Simulation summary

LaLuSe3 [Pnma] by PBEsol => theoretical bandgap energy 1.7 eV
CoNi$_3$ [I4/mmm] by r²SCAN-L => theoretical bandgap energy 0.0 eV
HgCl2 [Pnma] by evGW0@r²SCAN => theoretical bandgap energy 5.8 eV [experiment: band gap 4.4 eV]
FeGeRuZr [F$\bar{4}$3m] by vdW-DF-C09 => theoretical bandgap energy 0.0 eV
TiHfN2 [R-3m], at 6 GPa by r²SCAN => theoretical bandgap energy 0.0 eV
CsRbH2 [P4/mmm], -2.4% biaxial strain in the (110) plane by GW (G0W0 from PBE) => theoretical bandgap energy 4.5 eV
CSiTiV [P$\bar{3}$m1] by LDA => theoretical bandgap energy 0.0 eV
Au$_2$LaPt [C2/c], at 1.5 GPa by HSE06 => theoretical bandgap energy 0.0 eV
Al$_2$CoPt$_2$ [I4/mmm], on the lattice of Ru2CoAl2 by HSE06 => theoretical bandgap energy 0.0 eV
MgLiP [P4/nmm] by HSE06 => theoretical bandgap energy 0.4 eV [experiment: MgLiP (cubic MgAgAs type (C1b, half-Heusler), F-43m): band gap 2.3 eV (powder, 300 K, UV-Vis diffuse reflectance)]
NiPdPtSi$_2$ [Pmc2$_1$], +2.4% biaxial strain in the (100) plane by rev-vdW-DF2 => theoretical bandgap energy 0.0 eV
CdMgO$_4$Pb$_2$ [Pmm2], on the lattice of MgCdSn2O4 by HSE06+D3 => theoretical bandgap energy 1.7 eV
Be$_5$Cd$_3$S$_4$Se$_4$ [P3m1], at 4 GPa by sX-LDA => theoretical bandgap energy 1.3 eV
Cd$_5$PRu$_6$ [Immm] by HSE06 => theoretical bandgap energy 0.0 eV
CaCoGa$_4$Pd$_2$ [R$\bar{3}$m], on the lattice of CaCoNi2Ga4 by PBEsol => theoretical bandgap energy 0.0 eV
Zn3HgSe4 [Pmm2], Pmm2 order by HSE06 => theoretical bandgap energy 1.5 eV